DFT results

formula	symmetry	case	functional	cell volume per atom [Å3/atom]	experiment
alpha-cristobalite silica	-	at 3 GPa	PBEsol	12.6	SiO2 (P41212) at ambient pressure: volume = 14.35 Å³/atom (diffraction)
potassium tantalate (KTaO3)	Pm-3m	-	LDA	12.3	volume = 12.69 Å³/atom (298 K, diffraction)
HfSiC2	P3m1	+3% uniaxial strain along [1-100]	LDA	12.9	-
zinc-blende BeSe	F-43m	at 12 GPa	r2SCAN	15.3	-